## SnSi₂ (No. 119), at 2 GPa
GGA-PBEsol results
atomic volume: 24 Å³ per atom

## BaCdIn₃ (No. 107)
r2SCAN+rVV10 results
enthalpy of formation: -0.5 eV atom⁻¹

## InAl2NAs2 (Imm2)
GGA-PBEsol results
atomic volume: 20 Å³ per atom

## ordered In₀.₂Al₀.₈P₀.₂As₀.₈ (No. 8)
PET-OMAD-S (machine-learned potential) results
K0: 67 GPa

## wurtzite cadmium(II) sulfide, +2% uniaxial strain along [0001]
r2SCAN meta-GGA results
calculated band gap Eg: 1.6 eV
observed: unstrained CdS (P63mc): band gap = 2.42 eV

## V₅Ni (No. 65)
MEAM (force field) results
remark: without LO-TO splitting
ω_max(Γ): 327 1/cm

## ordered PbSe₀.₂₅S₀.₅Te₀.₂₅ (No. 65)
r2SCAN meta-GGA results
enthalpy of formation: -0.6 eV atom⁻¹

## LaPt₃Al₂ (No. 191)
r2SCAN-L results
calculated band gap Eg: 0.0 eV